Calculations on Na2Ca2SiTe (01-12) in R-3m (slab: large) with the study of adsorption in HSE06 (starting from r²SCAN+rVV10's structures) (remark: at this coverage) yield an adsorption energy of H by HSE06 of 0.42 eV.
With DFT (r2SCAN), we obtain for AlF3 in Pnma a net magnetic moment of 0.0 μB per atom.
With r²SCAN+rVV10, we obtain for the Sr-Ca-Zn-Bi compound SrCaZnBi2 in Cmc2_1 a net magnetic moment of 0.0 μB per atom.
Calculations on gadolinium tungsten sulfide (GdW17S36) in P-6m2 with r²SCAN+rVV10 yield a volume of 18 Å³ per atom.
Calculations on Li2GdSiN3 in C2/m with DFT (r2SCAN) yield a net magnetic moment of 0.0 μB per atom.
Calculations on palladium platinum tin silicide (Pd4Pt2SnSi2) in Pm with DFT (r2SCAN) (remark: with spin-orbit coupling) yield an energy above competing phases of 32 meV/atom.
Calculations on barium protactinium tantalum oxide (BaPaTaO6) in Pna2_1 with r²SCAN, of the electrons alone, at long wavelengths yield a birefringence of 0.100 and a refractive index of 2.093.
With DFT (r2SCAN), we obtain for calcium fluoride in Fm-3m a shear modulus of 44 GPa and a Young's modulus of 114 GPa. Experimentally, it has a shear modulus of 42.7 GPa (298 K, ultrasonic pulse superposition) and a Young's modulus of 108 GPa (cubic, 293 K, polycrystal average from single-crystal data).
Calculations on BaLuCdPSe2 in Cmcm with DFT (r2SCAN) yield an electronic permittivity by r2SCAN of 7.27.
With DFT (r2SCAN), we obtain for KCuZnTiS4 in Ama2 a formation energy of -1.2 eV per atom.
With hybrid DFT (HSE06), we obtain for beryllium tungstate in P6_3mc a net magnetic moment of 0.0 μB per atom.
Calculations on the (001) facet of Mg-Pt-Bi compound Mg2Pt3Bi in P4/nmm with DFT (r2SCAN) (remark: on (001), S nearest to Bi, H to Pt) yield a barrier to splitting gaseous H2S in r2SCAN of 0.78 eV, a barrier to splitting adsorbed H2S in r2SCAN of 0.89 eV and a transition-state energy for splitting H2S in r2SCAN of 0.78 eV.
Calculations on the (110) facet of hafnium vanadium silicide (HfVSi2) in Pbam with DFT (r2SCAN) yield a work function of 4.0 eV.
With a learned potential, on a structure that the potential relaxed and DFT didn't, we obtain for YSeCl in Pca2_1 a volume by a learned potential, on a structure that it relaxed and DFT didn't of 25.55 Å³ per atom, a formation energy by a learned potential, on a structure that it relaxed and DFT didn't of -2.336 eV per atom and an energy above rivals by a learned potential, on a structure that it relaxed and DFT didn't of 59 meV per atom.
Calculations on rubidium calcium bismuth iodide (Rb4CaBiI3) in P4/nmm with hybrid DFT (HSE06) yield a calculated least direct gap of 1.90 eV and a calculated band gap with spin-orbit coupling of 1.45 eV.
With DFT (r2SCAN), we obtain for the Rb-Ca-Au compound RbCa2Au4 in Immm a formation energy of -0.6 eV per atom.